Simulation summary

Calculations on substitutional platinum on the iridium site (Pt_Ir) in FeIr3 (Pm-3m) (Pt doping level: 4.17%) with DFT (PBEsol) (remark: doubtful) yield a lattice constant a of 3.771 Å, a mean distance from the doped site to its 12 nearest neighbours of 2.685 Å and a change in volume per atom of 2.019 %.

Calculations on substitutional calcium on the titanium site (Ca_Ti) in AlB2-type titanium diboride (sublattice concentration 1/8) with r2SCAN meta-GGA yield a density of states within about 0.4 eV of the Fermi level of 0.170 states/eV per atom.

Calculations on MnFeNi2 (R3m) with HSE06 hybrid DFT (remark: doubtful: the result may owe much to the strain of another method's geometry) yield a magnetic moment of 1.97 μB per atom.

Calculations on CoAlGe (P4/nmm) with r2SCAN meta-GGA yield a density of states within about 0.4 eV of the Fermi level of 0.605 states/eV per atom.

With r2SCAN meta-GGA, we obtain for CrNbCN (R3m) a lattice constant a of 3.088 Å and a lattice constant c of 14.63 Å.

Calculations on a sheet of Ga2TeSe (P63mc) (2 layers) with r2SCAN+D3(BJ) yield a calculated smallest direct gap of 1.372 eV. As measured, GaTe0.5Se0.5 (alloy, monoclinic, C2/m) has a band gap of 1.8 eV (nanostructure, photoluminescence).

Calculations on substitutional tantalum on the scandium site (Ta_Sc) (site 1 of 5) in Sc12TiAl3 (P4/mmm) (sublattice concentration 1/24) with r2SCAN+SOC (remark: doubtful: it includes the strain energy of another functional's geometry) yield a substitution energy of 0.31 eV.

With r2SCAN+SOC, we obtain for TaCu3Zn2 (P4/mmm) a density of states within about 0.4 eV of the Fermi level of 0.393 states/eV per atom.